DFT results

When monoclinic VPd5 [C2/m] is calculated with r²SCAN, the shear modulus of elasticity is 66 GPa and the Young modulus is 177 GPa. When SrCuO2 [P6/mmm] is calculated with r²SCAN, the E(lowest collinear) − E(noncollinear) is 7.1 meV per magnetic atom, the frozen-geometry noncollinear (NCL) energy gain is 8.4 meV per magnetic atom, the energy lowering from the most stable planar or collinear to a non-coplanar spin structure is 0.0 meV per magnetic atom, the stabilisation energy of the lowest-energy order found (collinear or non-collinear) with respect to the candidate's own magnetic order is 7.1 meV per magnetic atom, the angle between moments on the nearest non-collinearly aligned neighbours is 120 ° and the net magnetic moment per magnetic atom with unconstrained spin directions is 0.00 Bohr magnetons. When orthorhombic Pd9Te [Cmmm] is calculated with r²SCAN (remark: the magnetic order is undecided), the largest site-resolved magnetic moment is 0.24 Bohr magnetons, the volume magnetization μ0M is 0.00 T, the absolute DOS spin polarization at EF is 0.00 % and the energy of the lowest non-ferromagnetic order relative to the ferromagnetic state is 0.0 meV per magnetic atom. We ran HSE on cubic Ba2BiAlO6 [Fm-3m] and found that its calculated Eg is 1.2 eV. We ran r²SCAN on tetragonal Ta4NiH5 [I-4m2] and found that its net magnetic moment μ is 0.0 μB per atom. When ScAg3GaBi3 [Pmm2] is calculated with r2SCAN+rVV10, the crystal density is 9.57 g/cm³, the formation energy with respect to competing phases is 140 meV per atom, the crystal binding energy relative to isolated atoms is 3.14 eV atom⁻¹ and the total density of states (TDOS) at EF is 0.41 per eV per atom. When orthorhombic ErHfZnSi2 [Pmmn] is calculated with r²SCAN, the enthalpy of formation is -0.7 eV atom⁻¹. We ran HSE on orthorhombic AlB3C3 [Pnma] and found that its calculated minimum direct band gap is 1.87 eV. We ran r²SCAN on hexagonal SrMn2Ge [P63/mmc] and found that its crystal density is 4.85 g/cm³, its formation energy with respect to competing phases is 248 meV per atom, its crystal binding energy relative to isolated atoms is 3.21 eV atom⁻¹ and its total density of states (TDOS) at EF is 0.52 per eV per atom. When Ag3Ga2P3 [Pm] is calculated with r2SCAN+rVV10, the average volume per atom is 19 Å3/atom. We ran r²SCAN on ZrTaB2 [Pmn21] (no spin) and found that its crystal density is 9.91 g/cm³, its crystal binding energy relative to isolated atoms is 7.31 eV atom⁻¹ and its total density of states (TDOS) at EF is 0.304 per eV per atom. We ran r2SCAN+rVV10 on triclinic Ga2SiS5 [P-1] and found that its crystal density is 2.59 g/cm³, its formation energy with respect to competing phases is 51 meV per atom and its crystal binding energy relative to isolated atoms is 4.02 eV atom⁻¹. When trigonal Bi2PtO6 [P321] is calculated with r2SCAN+rVV10, the crystal density is 9.56 g/cm³, the formation energy with respect to competing phases is 33 meV per atom and the crystal binding energy relative to isolated atoms is 4.17 eV atom⁻¹. When CuIn2GeO6 [Pnma] is calculated with r²SCAN, the enthalpy of formation is -1.5 eV atom⁻¹. We ran r²SCAN on monoclinic CeCuSe2 [P21/c] and found that its calculated Eg is 0.6 eV. We ran r2SCAN+U on alpha-Ni2SiO4 and found that its enthalpy of formation is -2.0 eV atom⁻¹. Experimentally, it has a formation enthalpy of -1397 kJ/mol (olivine, 298.15 K, combined solution calorimetry and phase equilibria).